DFT results

As measured, unstrained Pt3Co (Pm-3m) has an ordered moment of 1.64 μB (for Co, polarized neutron diffraction). LDA predicts that L12-ordered Pt₃Co ((001) biaxial strain, ε = +1.5%) has a density of electronic states g(E) within roughly 0.2 eV on either side of the Fermi level of 1.498 states/eV per atom, a Fermi velocity averaged over the Fermi surface of 2.949 10⁵ m/s, a spin polarisation in the vicinity of the Fermi level of -42.67 % and a largest atomic spin magnetic moment of 2.014 μB.
MS-B86bl gives Sn₂Cd₂Sr (I4/mmm, no. 139) a density of electronic states g(E) within roughly 0.2 eV on either side of the Fermi level of 0.421 states/eV per atom.
PBEsol gives In3AlN3Sb (Cm) a density of electronic states g(E) within roughly 0.2 eV on either side of the Fermi level of 0.050 states/eV per atom.
PBEsol gives Au₂BaBAs (I4mm, no. 107) a density of electronic states g(E) within roughly 0.2 eV on either side of the Fermi level of 0.292 states/eV per atom, an elastic stiffness c11 of 129.2 GPa, an elastic stiffness c12 of 39.99 GPa, an elastic stiffness c13 of 42.98 GPa, an elastic stiffness c33 of 54.88 GPa and an elastic stiffness c44 of 6.15 GPa.
LDA gives RuO2 (P42/mnm) (+2.25% shear strain between [100] and [001]) a density of electronic states g(E) within roughly 0.2 eV on either side of the Fermi level of 0.584 states/eV per atom, a total energy per atom referenced to zero strain of 1.865 meV per atom and a τ of 2.636 GPa.
rev-vdW-DF2 predicts that CuAu2BiIn (P3m1) has a density of electronic states g(E) within roughly 0.2 eV on either side of the Fermi level of 0.348 states/eV per atom.
r²SCAN gives AgSrO₂ (Cmmm, no. 65) a density of electronic states g(E) within roughly 0.2 eV on either side of the Fermi level of 0.181 states/eV per atom.
HSE06 predicts that C49 TiSi₂ (uniaxial strain ε = +3% along [001]) has a density of electronic states g(E) within roughly 0.2 eV on either side of the Fermi level of 0.210 states/eV per atom, a total energy per atom referenced to zero strain of 11.40 meV per atom and a uniaxial stress σ (positive in tension) of 8.563 GPa.